{"formula": "WMoS2Se2", "sg": "P3m1", "case": "+2.4% biaxial strain in the (0001) plane, other dimensions held", "xc": "SevenNet-l3i5+D3(BJ) (machine-learned potential)", "lowest optical phonon frequency at Γ (imaginary shown as negative) [cm⁻¹]": 15.70}
{"formula": "rhombohedral Pb5Zr3Ti2O15", "sg": "No. 160", "xc": "DFT (LDA)", "remark": "doubtful: it includes the strain energy of another functional's geometry", "ΔE_f [eV/atom]": -2.69}
{"formula": "orthorhombic Sc3Zr2N3O4", "sg": "No. 71", "xc": "SevenNet-l3i5 (machine-learned potential)", "remark": "without LO-TO splitting", "maximum zone-center phonon frequency (no LO-TO splitting) [cm⁻¹]": 846}
{"formula": "Sc2SeTe2", "case": "nanosheet, ε_yy = +2.4%, other strain components zero, y in-plane and ⊥ shortest lattice vector", "xc": "DFT-PBE", "remark": "doubtful", "effective mass of electrons [m0]": 0.58}
{"formula": "hexagonal AuCo2Sn", "sg": "No. 187", "case": "FM ordering", "xc": "DFT-PBEsol", "ΔE_f [eV/atom]": 0.27}
{"formula": "rocksalt PbTe", "sg": "No. 225", "xc": "DFT-PBEsol", "Voigt-Reuss-Hill Poisson ratio ν_VRH": 0.247, "longitudinal sound velocity v_l (polycrystalline) [km s⁻¹]": 3.132, "polycrystalline transverse sound velocity [km s⁻¹]": 1.815, "θ_D from elastic constants [K]": 186.2, "measured": "Poisson's ratio 0.27 (cubic, polycrystal, 293 K), longitudinal speed of sound 2910 m/s (rock-salt, ultrasonic), transverse speed of sound 1610 m/s, or 1.61 km/s (300 K, ultrasonic pulse-echo), Debye temperature 125 K (cubic, single crystal)"}
{"formula": "rock-salt HfN", "sg": "Fm-3m", "xc": "DFT (LDA)", "mean atomic volume [Å³ per atom]": 11.1, "measured": "volume 11.53 Å³/atom (diffraction)"}
{"formula": "tetragonal ZrSiO", "sg": "No. 129", "xc": "DFT-PBEsol", "density of states N(E) averaged over approximately E_F ± 0.2 eV [states/eV per atom]": 0.180, "polycrystalline shear modulus in the Voigt-Reuss-Hill approximation [GPa]": 119.0, "VRH Young's modulus [GPa]": 294.3, "elastic constant C11 [GPa]": 334.9, "elastic constant C12 [GPa]": 118.3, "elastic constant C13 [GPa]": 86.90}
{"formula": "trigonal Zn3S2Se", "sg": "No. 156", "case": "under biaxial strain of -1% in the (0001) plane", "xc": "PET-OMat-S (machine-learned potential)", "mean atomic volume [Å³ per atom]": 21.0}
{"formula": "layered hexagonal AlN", "xc": "DFT (LDA)", "ΔE_f [eV/atom]": -1.69, "measured": "AlN (hexagonal, P63mc): formation enthalpy -318.6 kJ/mol"}
{"formula": "B82 Ni2In", "xc": "PET-OMat-S (machine-learned potential)", "mean atomic volume [Å³ per atom]": 14.0, "measured": "volume 13.56 Å³/atom (diffraction)"}
{"formula": "tetragonal SrTiN2", "sg": "No. 129", "case": "15 GPa", "xc": "DFT-PBEsol", "calculated minimum direct energy gap [eV]": 0.554, "measured": "SrTiN2 (P4/nmm) at ambient pressure: band gap 1.63 eV (polycrystal, optical absorption edge)"}
{"formula": "B2 MgAu", "sg": "No. 221", "xc": "r²SCAN+rVV10", "mean atomic volume [Å³ per atom]": 17.3, "measured": "volume 17.31 Å³/atom (diffraction)"}
{"formula": "rhombohedral YSc4N5", "sg": "No. 166", "xc": "revTPSS", "remark": "doubtful: it includes the strain energy of another functional's geometry", "ΔE_f [eV/atom]": -1.93}
{"formula": "orthorhombic Hf2TiMoSi4", "sg": "No. 47", "xc": "PET-MAD-S 1.6 (machine-learned potential)", "mean atomic volume [Å³ per atom]": 15.9}
{"formula": "15R-ZnS", "sg": "R3m", "case": "at 9 GPa", "xc": "DFT-PBEsol", "lowest optical phonon frequency at Γ (imaginary shown as negative) [cm⁻¹]": 43.21, "average ε_∞": 6.093, "static refractive index n(0) averaged over directions": 2.469, "Δn (n_e − n_o)": 0.015, "measured": "ZnS (phase not stated) at ambient pressure: electronic permittivity 5.13 (single crystal, square of refractive index extrapolated to long wavelength, prism refraction); ZnS (wurtzite, P63mc) at ambient pressure: size of the birefringence 0.02; ZnS (zincblende, F-43m) at ambient pressure: refractive index 2.25 (at 10600 nm)"}
{"formula": "AlB2P3", "sg": "Fmm2", "xc": "rev-vdW-DF2", "mean atomic volume [Å³ per atom]": 19.0}
{"formula": "orthorhombic LaZrNO2", "sg": "No. 51", "case": "2.5 GPa", "xc": "DFT-PBEsol", "mean atomic volume [Å³ per atom]": 14.0}
{"formula": "trigonal Ga4TeSe3", "sg": "No. 156", "case": "under biaxial strain of -1% in the (0001) plane", "xc": "PBE+D3(BJ)", "unit-cell parameter a [Å]": 3.815, "c [Å]": 16.20, "mass density [g cm⁻³]": 5.234, "average nearest-neighbor distance [Å]": 2.479, "shortest Se–neighbor distance in the first coordination shell [Å]": 2.486, "maximum distance from Se to its first-shell neighbors [Å]": 2.490}
{"formula": "In3Ga3NAs5", "sg": "Pm", "xc": "DFT-PBEsol", "mean atomic volume [Å³ per atom]": 23.0}
{"formula": "orthorhombic HfZrO4", "sg": "No. 59", "case": "under biaxial strain of +2.4% in the (001) plane", "xc": "MACE-MPA-0 (machine-learned potential)", "mean atomic volume [Å³ per atom]": 12.0}
{"formula": "monoclinic YGaAl2N4", "sg": "No. 6", "xc": "DFT-PBEsol", "calculated minimum direct energy gap [eV]": 2.659}
{"formula": "alpha-BeCl2", "case": "under biaxial strain of +2.4% in the (001) plane", "xc": "r²SCAN+D3(BJ)", "mean atomic volume [Å³ per atom]": 22.9, "measured": "unstrained BeCl2 (Ibam): volume 22.58 Å³/atom (diffraction)"}
{"formula": "rhombohedral Lu4Ti3O12", "sg": "No. 148", "case": "under biaxial strain of -1% in the (0001) plane", "xc": "PBE0", "calculated band gap [eV]": 5.19}